Computed values

delafossite GaCuO₂ [R3̄m], [11̄00], [0001] shear strain component = +1.12%; PBEsol+D3; conduction-band effective mass 0.44 m_0
TiCoMnSi₂ [I4̄m2]; SOGGA; formation energy -0.56 eV atom⁻¹
Zr2PdSi2 [Immm], at 4.5 GPa; DFT-r2SCAN; electronic DOS in a window of about ±0.2 eV centered on the Fermi energy 0.553 states/eV per atom
C₁₆H₁₁IO [P1], P = 2 GPa; r2SCAN+D3(BJ); reciprocal of the direction-averaged inverse hole effective mass 1.965 m_0
In₂BaO₄ [R3̄m]; r2SCAN+D3(BJ); atomic volume 17.1 Å³ per atom [measured: In2BaO4 (P21/c): volume 14.68 Å³/atom (diffraction)]
Pt₆TiLi [P4/mmm]; PET-OMat-S (machine-learned potential); formation energy -0.68 eV atom⁻¹
Ag₃NO₃Se [R3c]; DFT-PBEsol; conduction-band effective mass 0.53 m_0
Ta₂CuO₆ [P4̄2₁m]; DFT-HSE06 (remark: doubtful: it includes the strain energy of another functional's geometry); energy relative to the ordered P42/mnm structure 0.218 meV per atom